Computed values

Q: What does optB88-vdW give for Ni₂LiP₂ in I4/mmm?
A: The atomic volume is 13.2 Å³ per atom.
Experiment gives it a volume of 13.04 Å³/atom (diffraction).

Task: estimate the HSEsol+SOC result for purple plague (Al₂Au) (-1.5% biaxial strain in the (111) plane).
Answer: atomic volume 17.5 Å³ per atom
When unstrained Al2Au (Fm-3m) is measured, the volume is 18.00 Å³/atom (diffraction).

Q: What does DFT-r2SCAN give for TiGe3O8 in C2/m?
A: The atomic volume is 9.6 Å³ per atom.

Task: estimate the Stillinger-Weber (force field) result for Zn₃CdSeTe₃ in Amm2.
Answer: atomic volume 28.2 Å³ per atom

Task: estimate the r²SCAN+rVV10 result for CoPt5 in P4/mmm.
Answer: atomic volume 14.5 Å³ per atom

Task: estimate the DFT-HSE06 result for FeMnNb₄Ta₄ in Cmmm (+2.4% uniaxial strain along [010]).
Answer: atomic volume 16.5 Å³ per atom

Q: What does DFT-PBEsol give for Zn₂CuTa in P4/mmm?
A: The atomic volume is 13.9 Å³ per atom.

Task: estimate the SevenNet-l3i5+D3(BJ) (machine-learned potential) result for Sr₂KAsO in P4/mmm.
Answer: atomic volume 24.9 Å³ per atom

Q: What does DFT-PBEsol give for GaTi₃C in Cmcm (-2.4% uniaxial strain along [001])?
A: The atomic volume is 13.6 Å³ per atom.

Task: estimate the MACE-MPA-0 (machine-learned potential) result for Pb₂Sb₂O₇ in Imma.
Answer: atomic volume 14.5 Å³ per atom
As measured, Pb2Sb2O7 (Fd-3m) has a volume of 12.78 Å³/atom (diffraction).

Q: What does mBEEF give for Fr2Cu2TiTe4 in C222?
A: The atomic volume is 34.4 Å³ per atom.

Q: What does DFT-r2SCAN give for Cd4SSeTe2 in P3m1?
A: The atomic volume is 31.0 Å³ per atom.

Task: estimate the DFT-HSE06 result for AlP₂ in P6/mmm.
Answer: atomic volume 15.4 Å³ per atom

Task: estimate the PET-MAD-S 1.6 (machine-learned potential) result for InVO4 in Cmcm.
Answer: atomic volume 13.6 Å³ per atom
Experimentally, it has a volume of 13.53 Å³/atom (diffraction).

Task: estimate the DFT-r2SCAN result for Zn₂Pb₂SSe₃ in R3m.
Answer: atomic volume 28.5 Å³ per atom

Q: What does r²SCAN+D3(BJ)-ATM give for InLiNa₂Br₆ in R3?
A: The atomic volume is 28.7 Å³ per atom.